{"compound": "ScZrRuZn intermetallic", "space_group": "F-43m", "method": "MACE-MPA-0 (machine-learned potential)", "remark": "without LO-TO splitting", "highest Γ-point phonon frequency [cm^-1]": 207}
{"compound": "C15 ZrCr2", "experimental value": "a = 7.207 Å (C15 Cu2Mg type, high-temperature phase); ZrCr2 (phase not stated): density 6.8 g/cm³", "method": "DFT (r2SCAN)", "volumetric mass density [g/cm3]": 7.219, "average nearest-neighbour interatomic distance [Å]": 2.658, "cell parameter a [Å]": 7.109, "average nearest-neighbor distance at the 16-coordinate Zr site [Å]": 2.980}
{"compound": "Li2TlSbBr6", "space_group": "R-3", "method": "GAM", "lowest ω_opt(Γ) (< 0 if imaginary) [cm^-1]": 27.86}
{"compound": "Sc2CH2", "space_group": "P-3m1", "method": "DFT (r2SCAN)", "remark": "without LO-TO splitting", "highest Γ-point phonon frequency [cm^-1]": 1171}
{"compound": "Mg5SSe4", "space_group": "R3m", "method": "DFT (r2SCAN)", "remark": "without LO-TO splitting", "highest Γ-point phonon frequency [cm^-1]": 377}
{"compound": "Mg2HgZnTe4", "space_group": "Pmm2", "method": "DFT (r2SCAN)", "cell parameter a [Å]": 4.527, "length of lattice vector b [Å]": 9.070, "c-axis length [Å]": 6.395, "volumetric mass density [g/cm3]": 5.218, "average nearest-neighbour interatomic distance [Å]": 2.732, "average distance from Te to its 4 nearest neighbors [Å]": 2.775}
{"compound": "barium nickel silicide (BaNiSi2)", "space_group": "R3m", "method": "DFT (PBEsol)", "θ_D from the mean sound velocity [K]": 336.1}
{"compound": "La2YFeRu2Si6", "space_group": "C2", "method": "DFT (r2SCAN)", "average distance from Fe to its 6 nearest neighbors [Å]": 2.321, "average distance from Ru to its 6 nearest neighbors [Å]": 2.445}
{"compound": "lanthanum carbide (La2C)", "space_group": "P-3m1", "method": "DFT (PBEsol)", "ρ_ph(300 K) in the ab plane [uOhm cm]": 40.24, "phonon-limited resistivity along the c axis at 300 K [uOhm cm]": 49.64, "EPC constant λ": 0.412, "electron mean free path at 300 K [nm]": 5.545}
{"compound": "Ga5PAsSb3", "space_group": "R3m", "system": "-0.8% biaxial strain in the (10-10) plane", "method": "DFT (r2SCAN)", "lowest ω_opt(Γ) (< 0 if imaginary) [cm^-1]": 37.13}
{"compound": "Cs2POF5", "space_group": "I4mm", "method": "DFT (PBEsol)", "C33 [GPa]": 28.04, "C44 [GPa]": 7.10, "ν_VRH": 0.341, "longitudinal wave velocity of the polycrystalline aggregate [km s⁻¹]": 2.669, "S-wave velocity of the polycrystalline material [km s⁻¹]": 1.313, "θ_D from the mean sound velocity [K]": 163.6}
{"compound": "beryllium mercury zinc sulfide (Be2HgZnS4)", "space_group": "Cm", "method": "DFT (PBEsol)", "lowest ω_opt(Γ) (< 0 if imaginary) [cm^-1]": 37.64, "one-third of the trace of the high-frequency dielectric tensor": 6.541, "long-wavelength index of refraction (isotropic average)": 2.558}
{"compound": "indium gallium aluminum nitride (InGaAl2N4)", "space_group": "P-42m", "system": "at 10 GPa", "method": "DFT (PBEsol)", "volume [Å³/atom]": 11.2}
{"compound": "vanadium zinc carbide (V6Zn2C)", "space_group": "I4/mmm", "method": "DFT (r2SCAN)", "lowest ω_opt(Γ) (< 0 if imaginary) [cm^-1]": 89.38}
{"compound": "cesium gold fluoride (CsAuF5)", "space_group": "C2/m", "method": "HISS", "mean density of states in a window of roughly ±0.2 eV centred on E_F [states/eV per atom]": 0.048}
{"compound": "CdI2-type hafnium(IV) selenide", "system": "+2% uniaxial strain along [0001]", "experimental value": "unstrained HfSe2 (1T, P-3m1): smallest direct gap 2.02 eV (reflectivity)", "method": "M11-L", "computed minimum direct energy gap [eV]": 1.799}
{"compound": "α-O", "space_group": "C2/m", "system": "at 6 GPa", "method": "BLYP+D3", "volume [Å³/atom]": 12.6}
{"compound": "In5NP3As", "space_group": "R3m", "method": "DFT (r2SCAN)", "remark": "without LO-TO splitting", "highest Γ-point phonon frequency [cm^-1]": 507}
{"compound": "KAgSiF6", "space_group": "P312", "method": "PET-MAD-S 1.6 (machine-learned potential)", "Voigt–Reuss–Hill shear modulus [GPa]": 10.59, "VRH-averaged elastic modulus E [GPa]": 28.47, "C11 [GPa]": 67.08, "C12 [GPa]": 52.24, "C13 [GPa]": 15.46, "C33 [GPa]": 26.95}
{"compound": "chromium molybdenum silicide (Cr5MoSi2)", "space_group": "P-4m2", "method": "HSE12s+SOC", "mean density of states in a window of roughly ±0.4 eV centred on E_F [states/eV per atom]": 0.462, "ΔH_mix relative to Mo3Si (Pm-3n) and Cr3Si (Pm-3n) [meV per atom]": 47.00}
{"compound": "magnesium mercury oxide (MgHgO2)", "space_group": "C2/c", "method": "SevenNet-l3i5 (machine-learned potential)", "bulk modulus B_0 [GPa]": 91}
{"compound": "chalcostibite copper antimony disulphide", "system": "-0.5% biaxial strain in the (001) plane", "experimental value": "unstrained CuSbS2 (Pnma): thermal conductivity 1.5 W/(m K) (300 K)", "method": "DFT (r2SCAN)", "lowest ω_opt(Γ) (< 0 if imaginary) [cm^-1]": 35.14, "direction-averaged lattice contribution to the thermal conductivity at 300 K [W m⁻¹ K⁻¹]": 3.261, "isotropic average of the lattice thermal conductivity tensor at 300 K in the absence of isotopic disorder [W m⁻¹ K⁻¹]": 3.271}
{"compound": "magnesium aluminum gallium oxide (Mg3AlGaO6)", "space_group": "R3m", "method": "r2SCAN50+SOC", "computed minimum direct energy gap [eV]": 8.233}
{"compound": "Ir2CuZn intermetallic", "space_group": "P4mm", "method": "PET-OMAD-S (machine-learned potential)", "volume [Å³/atom]": 13.3}
{"compound": "NiAs-type titanium(II) sulfide", "system": "+1.5% shear strain between [11-20] and [1-100]", "method": "hybrid DFT (HSE06)", "computed energy gap [eV]": 0.00}
{"compound": "SnTi2CGe2", "space_group": "I-4m2", "system": "on the lattice of SnSi2CGe2", "method": "MS-B86bl", "mean density of states in a window of roughly ±0.2 eV centred on E_F [states/eV per atom]": 0.403}
{"compound": "Na2ZnGeSe4", "space_group": "Pc", "method": "hybrid DFT (HSE06)", "computed energy gap [eV]": 2.63}
{"compound": "Ba3SrZnCd intermetallic", "space_group": "Amm2", "method": "DFT (r2SCAN)", "volume [Å³/atom]": 43.9}
{"compound": "Hf2NbAl", "space_group": "P4/mmm", "method": "PBEsol+DMFT", "computed energy gap [eV]": 0.00}
{"compound": "RuCoAl intermetallic", "space_group": "Cmcm", "system": "+1.6% biaxial strain in the (001) plane", "method": "DFT (PBEsol)", "magnetic moment [μ_B/atom]": 0.67}
{"compound": "Sc3As2S", "space_group": "Immm", "method": "HISS", "computed energy gap [eV]": 0.00}
{"compound": "RbAgSb2S4", "space_group": "C2", "method": "DFT (r2SCAN)", "volume [Å³/atom]": 30.7}